formula, symmetry, case, theory, remark, result, observed
Al5P2As3, Cm, -, GGA-PBEsol, -, Al-site bond length averaged over the 4 nearest neighbours 2.423 angstrom, -
Pd2Co2GeSi, P-6m2, -, GGA-PBE, not the ground state; doubtful, magnetization M 0.38 μB per atom, -
Al4As3PO16, I-4, -3% uniaxial deformation along [001], GGA-PBE, -, average Poisson strain 1.127 %, -
Hf2Zr3O10, I4/mmm, +2% (001) biaxial strain, GGA-PBEsol, -, electron effective mass 0.80 mₑ, -
CSi2, I-4m2, -, GGA-PBEsol, -, "elastic stiffness coefficient c33 289.0 GPa; elastic stiffness coefficient c44 89.08 GPa; Poisson's ratio νH in the Hill approximation 0.300; calculated Vickers hardness (empirical relation) 10.86 GPa; speed of sound (longitudinal, polycrystalline) 9.270 km/s; speed of sound (shear waves, polycrystal) 4.951 km/s", -
zabuyelite (Li2CO3), C2/c, +2.4% (001) biaxial strain, SevenNet-0 (machine-learned potential), -, atomic volume 10.5 Å³ per atom, unstrained Li2CO3 (C2/c): volume = 9.73 Å³/atom (diffraction)
HfPtSn, F-43m, -, GW (G₀W₀@PBE), -, computed energy band gap 1.18 eV, -
Mn2OTe, P-6m2, -, GGA-PBEsol, -, magnetization M 0.00 μB per atom, -
Ga2Ge4O11, P-1, in the In2Ge4O11 lattice, DFT-LDA, -, electron effective mass 0.33 mₑ, -
ZrTiPb2, Pmma, +2% uniaxial deformation along [100], GGA-PBE, -, DOS near EF (about ±0.2 eV) 0.530 states/eV per atom, -
A15 Nb3Ir, -, +1.2% (001) biaxial strain, r2SCAN meta-GGA, "doubtful: the k-mesh, or the interpolation on it, may be too coarse", DOS near EF (about ±0.2 eV) 0.569 states/eV per atom, -
BaSrTi2O6, Fm-3m, +2% (111) biaxial strain, PET-MAD-S 1.6 (machine-learned potential), -, energy relative to the unstrained structure 11.10 meV per atom; average in-plane stress (tensile positive) 7.002 GPa, -